Computed values

When CoF2 (P42/mnm) is calculated with BLYP, the elastic tensor component C<sub>33</sub> is 176 GPa, the elastic tensor component C<sub>44</sub> is 32.7 GPa and the elastic tensor component C<sub>66</sub> is 73.6 GPa. When andradite (Ca<sub>3</sub>Fe<sub>2</sub>Si<sub>3</sub>O<sub>12</sub>) is calculated with rVV10, the elastic tensor component C<sub>33</sub> is 253 GPa, the elastic tensor component C<sub>44</sub> is 72.7 GPa and the elastic tensor component C<sub>66</sub> is 72.7 GPa. Experiment gives it a C44 of 85 GPa (andradite, garnet, single crystal, 298 K, 96 mol% andradite). We ran SCAN on body-centered cubic Ta and found that its elastic tensor component C<sub>33</sub> is 285 GPa, its elastic tensor component C<sub>44</sub> is 52.7 GPa and its elastic tensor component C<sub>66</sub> is 52.7 GPa. Measurements on it find a C44 of 82 GPa (single crystal, 300 K). We ran PBE+D3 on α-Fe<sub>2</sub>O<sub>3</sub> (R-3c) and found that its elastic tensor component C<sub>33</sub> is 266 GPa, its elastic tensor component C<sub>44</sub> is 65.5 GPa and its elastic tensor component C<sub>66</sub> is 75.2 GPa. As measured, Fe2O3 (R-3c) has a C33 of 299.2 GPa (single crystal, 298 K, ultrasonic), a C44 of 85 GPa (hematite, single crystal, 298 K, sample quality questionable) and a C66 of 93.5 GPa (hematite, single crystal).